Calculated properties

Within vdW-DF-cx, a PdSn4(0 0 1) slab [Ccce] (6.4 Å film) (remark: doubtful: it includes the strain energy of another functional's geometry) is found to have a surface energy γ of 0.89 J m⁻².

Within DFT (PBE), a WGe2(1 1 0) slab [I4/mmm] (11.7 Å film) is found to have a work function φ of 4.34 eV.

a ScHfCu2(1 1 0) slab [P4/mmm] (4.5 Å film) was studied in r2SCAN meta-GGA, where its work function φ equals 3.75 eV.

The neutral Te vacancy in In2TeSe [R3m] (28-atom cell, from the pure elements) was studied in r2SCAN+D3(BJ), where its defect formation enthalpy ΔHf equals 1.82 eV.

Within rev-vdW-DF2, a sheet of Ge2SSe [P21/m] (2 layers) is found to have an ionization potential of 4.88 eV. As measured, Ge2SSe (alloy, Pnma) has an ionisation energy of 5.6 eV (XPS).

a Cd2Zn3S3Te2(11-20) slab [R3m] (8.4 Å film) was studied in DFT (PBE), where its surface energy γ equals 0.12 J m⁻².

Within DFT (PBE), a SnSi3(0 1 0) slab [Fmm2] (14.4 Å film, hydrogen-capped) is found to have a conduction band minimum below the vacuum level of 3.87 eV.

a MgZnO2(11-20) slab [R3m] (4.9 Å film) was studied in PET-OMat-S (machine-learned potential), where its surface energy γ equals 1.14 J m⁻².